VCr₂O₅ (Cmcm, No. 63) was studied in r2SCAN+U, where its calculated smallest direct gap equals 0.89 eV.
Cs3Au3Sb2 (R-3m) was studied in HSE, where its calculated smallest direct gap equals 1.81 eV.
boron bromide (BBr₃) (P6₃/m, No. 176) was studied in HSE, where its calculated smallest direct gap equals 5.25 eV.
VMgTlO₄ (P6₃, No. 173) was studied in r²SCAN, where its calculated smallest direct gap equals 4.01 eV.
tristrontium tungstate (Sr₃WO₆) (P2₁/c, No. 14) was studied in r²SCAN, where its calculated smallest direct gap equals 3.68 eV.
nickel dichloride (NiCl₂) (R-3m, No. 166) was studied in GGA-PBE, where its calculated smallest direct gap equals 1.39 eV. Measurements on it find a band gap of 4.7 eV (single crystal, 100 K, photoconductivity).
Within HSE, beryllium difluoride (BeF₂) (I4/mcm, No. 140) is found to have a calculated smallest direct gap of 10.65 eV and a theoretical density of 1.92 g/cm³. When BeF2 (amorphous) is measured, the density is 1.986 g/cm³ (298 K).
Al₂SrTe₄ (I422, No. 97) was studied in HSE, where its calculated smallest direct gap equals 2.35 eV, its theoretical density equals 4.61 g/cm³ and its E_compound − E_competing phases equals 15 meV per atom.
Within HSE06+D3, AgAu5I6 (C2/m) is found to have a calculated smallest direct gap of 2.59 eV, a theoretical density of 8.21 g/cm³ and an E_compound − E_competing phases of 40 meV per atom.
thallium arsenic selenide (Tl₃AsSe₃) (R3m, No. 160) was studied in HSEsol, where its calculated smallest direct gap equals 0.90 eV, its theoretical density equals 7.68 g/cm³ and its E_compound − E_competing phases equals 7 meV per atom. As measured, it has a band gap of 1.3 eV and a density of 7.83 g/cm³.
Tl₂CsF₇ (I4/mmm, No. 139) was studied in HSE, where its calculated smallest direct gap equals 3.28 eV.
strontium mononitride (SrN) (C2/m, No. 12) was studied in HSE, where its calculated smallest direct gap equals 1.14 eV.